Calculated properties

Task: estimate the DFT (PBE) result for a 2D slab of WMoTe4 in Cm (1 layer).
Answer: computed smallest valence-to-conduction band gap at the same k-point 1.076 eV

When bulk Nb2O5 (orthorhombic, Pbam) is measured, the band gap is 3.5 eV.
Q: What does HSE06@PBE give for diniobium pentoxide(010) in Pmmn (6.4 Å film)?
A: The computed smallest valence-to-conduction band gap at the same k-point is 4.821 eV.

Q: What does HSE06@PBE give for SnSi2(11-20) in P3m1 (6.2 Å film, hydrogen-capped)?
A: The computed smallest valence-to-conduction band gap at the same k-point is 2.062 eV.

In experiments on bulk NaSbO3 (ilmenite, R-3), the band gap is 3.6 eV.
Task: estimate the DFT (PBEsol) result for the (11-20) surface of ilmenite NaSbO3 in R-3 (8.0 Å film).
Answer: computed smallest valence-to-conduction band gap at the same k-point 1.912 eV

Q: What does r2SCAN meta-GGA give for GeSSe in P3m1?
A: The computed smallest valence-to-conduction band gap at the same k-point is 1.016 eV.

Q: What does PBE+D3 give for a 2D slab of In6Te2Se3S in Cm (2 layers)?
A: The computed smallest valence-to-conduction band gap at the same k-point is 1.104 eV.

Q: What does HSE06 hybrid DFT give for a 2D slab of BiPTa2O4S4 in Cm (2 layers)?
A: The computed smallest valence-to-conduction band gap at the same k-point is 2.984 eV.

As measured, bulk InSe (rhombohedral, R3m) has a smallest direct gap of 1.35 eV.
Q: What does HSE06@PBE give for a 2D slab of 3R-indium(II) selenide (1 layer)?
A: The computed smallest valence-to-conduction band gap at the same k-point is 2.370 eV.

In the lab, bulk GeO2 (rutile, P42/mnm) shows a band gap of 4.68 eV (10 K, optical absorption).
Task: estimate the HSE06@PBE result for the (110) surface of rutile GeO2 in P42/mnm (6.3 Å film).
Answer: computed smallest valence-to-conduction band gap at the same k-point 3.446 eV

In the lab, InP (P63mc) shows a band gap of 1.42 eV (nanostructure, 300 K, photoluminescence).
Q: What does HSE06@PBE give for wurtzite indium monophosphide in P63mc?
A: The computed smallest valence-to-conduction band gap at the same k-point is 1.325 eV.

When bulk GaP (F-43m) is measured, the smallest direct gap is 2.9 eV (300 K).
Task: estimate the HSE06@PBE result for cubic gallium monophosphide(110) (11.6 Å film).
Answer: computed smallest valence-to-conduction band gap at the same k-point 2.440 eV

Task: estimate the DFT-LDA result for the (100) surface of In2GaP3 in Imm2 (4.0 Å film).
Answer: computed smallest valence-to-conduction band gap at the same k-point 1.777 eV

Q: What does HSE06@PBE give for Ruddlesden-Popper Ba2ZrO4(001) in I4/mmm (6.7 Å film)?
A: The computed smallest valence-to-conduction band gap at the same k-point is 4.095 eV.

Task: estimate the HSE06 hybrid DFT result for TaVO5(010) in P21/m (3.7 Å film).
Answer: computed smallest valence-to-conduction band gap at the same k-point 3.368 eV

Q: What does DFT (PBEsol) give for Li2SnN2(10-11) in P-3m1 (7.5 Å film)?
A: The computed smallest valence-to-conduction band gap at the same k-point is 0.876 eV.

Experimentally, InTe (P63/mmc) has a band gap of 2.1 eV (film, 1 layer, scanning tunnelling spectroscopy).
Task: estimate the HSE06@PBE result for a 2D slab of indium(II) telluride in R3m (2 layers).
Answer: computed smallest valence-to-conduction band gap at the same k-point 1.555 eV

Task: estimate the HSE06@PBE result for GeSnO4(010) in Cmmm (13.3 Å film).
Answer: computed smallest valence-to-conduction band gap at the same k-point 2.359 eV

Q: What does HSE06@PBE give for Li2TaSbO6 in R-3?
A: The computed smallest valence-to-conduction band gap at the same k-point is 5.321 eV.

When bulk RbCl (Fm-3m) is measured, the band gap is 8.3 eV.
Task: estimate the HSE06@PBE result for the (001) surface of rock-salt RbCl in Fm-3m (6.7 Å film).
Answer: computed smallest valence-to-conduction band gap at the same k-point 5.955 eV

Task: estimate the DFT (PBEsol) result for InGaPSb(11-20) in R3m (4.2 Å film).
Answer: computed smallest valence-to-conduction band gap at the same k-point 1.564 eV

Task: estimate the DFT (PBE) result for Sn3S4Se2 in C2/m.
Answer: computed smallest valence-to-conduction band gap at the same k-point 1.058 eV

Q: What does DFT-LDA give for a 2D slab of PbSnS2 in Amm2 (2 layers) (remark: doubtful)?
A: The computed smallest valence-to-conduction band gap at the same k-point is 0.801 eV.

Q: What does r2SCAN+D3(BJ) give for hafnium zirconate(100) in Pmmn (7.2 Å film)?
A: The computed smallest valence-to-conduction band gap at the same k-point is 4.127 eV.

Experiment gives bulk Si (diamond, Fd-3m) a smallest direct gap of 3.4 eV (approximate).
Task: estimate the DFT (PBE) result for diamond cubic elemental silicon(001) (5.5 Å film, hydrogen-capped).
Answer: computed smallest valence-to-conduction band gap at the same k-point 2.035 eV

As measured, bulk SiO2 (P42/mnm) has an optical gap of 8.75 eV (single crystal, 290 K, optical absorption threshold).
Task: estimate the TPSS result for a (001) slab of moganite (silicon(IV) oxide) (3.4 Å film).
Answer: computed smallest valence-to-conduction band gap at the same k-point 5.199 eV

Task: estimate the PBE0@PBE result for a sheet of 1T-HfS2 in P-3m1 (5 layers).
Answer: computed smallest valence-to-conduction band gap at the same k-point 3.519 eV

Q: What does DFT (PBE) give for the (11-20) surface of MgZn2S2Se in P3m1 (4.0 Å film)?
A: The computed smallest valence-to-conduction band gap at the same k-point is 2.753 eV.

Task: estimate the HSE06 hybrid DFT result for GeSb2Se2Te2 in R3m (remark: doubtful: the step to a band edge, which was taken from another method's bands, may not hold here).
Answer: computed smallest valence-to-conduction band gap at the same k-point 0.663 eV

Q: What does DFT (PBEsol) give for Al3InP2Sb2 in Cm?
A: The computed smallest valence-to-conduction band gap at the same k-point is 0.955 eV.

Q: What does DFT (PBEsol) give for the (111) surface of Cs2TeI6 in Fm-3m (6.7 Å film)?
A: The computed smallest valence-to-conduction band gap at the same k-point is 1.659 eV.

Q: What does PBEsol+D3 give for gallium sesquitelluride(010) in Cc (12.9 Å film)?
A: The computed smallest valence-to-conduction band gap at the same k-point is 0.945 eV.

Q: What does PBE+D3(BJ) give for a sheet of PbTiBr6 in R3 (1 layer)?
A: The computed smallest valence-to-conduction band gap at the same k-point is 1.492 eV.